DFT results

compound & space group & case & method & remark & result & experimental value \\
\hline
CdAl2Se4 & Fd-3m & - & PBE+D3(BJ) & doubtful: it includes the strain energy of another functional's geometry & formation energy -0.76 eV per atom & - \\
Al1 B3 N4 & - & 2D sheet & HSE06 & - & calculated band gap 5.08 eV & - \\
orthorhombic Mn1 P1(100) & Pnma & 7.8 Å film & LDA & doubtful & surface energy 3.13 J/m² & - \\
trigonal Cu1 I1 & P3m1 & 2D sheet, 1 layer & r2SCAN+D3(BJ) & - & hole mass (harmonic mean over directions) 0.572 m_e & - \\
tetragonal Al1 B1 Ga2 P4 & P-42m & - & PBE & - & calculated band gap 1.03 eV & - \\
cubic B6 Ce1 & Pm-3m & - & PBE & - & calculated band gap 0.00 eV & - \\
β-InSe & P6$_{3}$/mmc & 2D sheet, 1 layer & PBE+D3(BJ) & - & formation energy -0.42 eV per atom & - \\
tetragonal Al1 B1 N2 & P-4m2 & point defect $\mathrm{Si_{Al}}$, 1 in 8 & r2SCAN & - & substitution energy 2.40 eV & - \\
monoclinic B5 Mo9 P1 & C2/m & far pair & LDA & - & density of states within about 0.4 eV of the Fermi level 0.601 states/eV per atom & - \\
orthorhombic B4 Lu1 Ti1 & Immm & - & rev-vdW-DF2 & - & density of states within about 0.4 eV of the Fermi level 0.227 states/eV per atom & - \\
Hf3MoN2 & Amm2 & - & LDA & - & density of states within about 0.4 eV of the Fermi level 0.496 states/eV per atom & - \\
monoclinic ordered Bi$_{2}$S$_{1.5}$Te$_{1.5}$ & C2/m & 2D sheet, 1 layer & HSE06 & - & ionization energy 5.82 eV & - \\
VTaC2 & P-6 & - & WC & - & density of states within about 0.4 eV of the Fermi level 0.506 states/eV per atom & - \\
dhcp Co(0001) & - & 6.0 Å film & AM05 & - & magnetic moment 1.61 μB per atom & - \\
InGaSeTe & P1 & Bi substituting for Te (site 1 of 2), 1 in 8 & PBE+D3 & doubtful: it includes the strain energy of another functional's geometry & substitution energy 1.26 eV & - \\
Ge2PBr & Pmn21 & sheet, 1 layer & rSCAN & doubtful: it includes the strain energy of another functional's geometry & formation energy -0.20 eV per atom & - \\
monoclinic Mo1 S2 Te2 W1 & Cm & - & PBE+D3(BJ) & - & calculated smallest direct gap 1.214 eV & - \\
trigonal Mg3 P2 & P-3m1 & point defect $\mathrm{V_{Mg}}^{×}$ (6-fold site), 30-atom cell & PBEsol & doubtful: the moment doesn't fit the electron count, so bands are partly filled on this k-mesh & net spin moment of the cell 0.836 μB; largest spin moment on one atom 0.038 μB & - \\
Li2AuP & P63/mmc & (0001) surface, 11.7 Å film & LDA & - & density of states within about 0.2 eV of the Fermi level 0.081 states/eV per atom & - \\
Se4 V1 W1 & - & 2D sheet & PBE & - & magnetic moment 0.07 μB per atom & - \\
monoclinic ordered NaCl$_{0.8}$Br$_{0.2}$ & C2/m & point defect $\mathrm{K_{Na}}$ (site 3 of 3), 1 in 15 & MACE-MPA-0 (machine-learned potential) & - & substitution energy -0.10 eV & - \\
orthorhombic Al2 Ga1 P3 & Cmc2$_{1}$ & - & r2SCAN & - & formation energy -0.67 eV per atom & - \\
zinc-blende GaAs & F-43m & (110) surface, 4.1 Å film & PBEsol+D3(BJ)+SOC & - & ionization energy 5.29 eV & ionisation energy 5.47 eV ((110) face) \\
monoclinic La1 O7 Si2 Y1 & C2 & - & r2SCAN & - & formation energy -3.47 eV per atom & - \\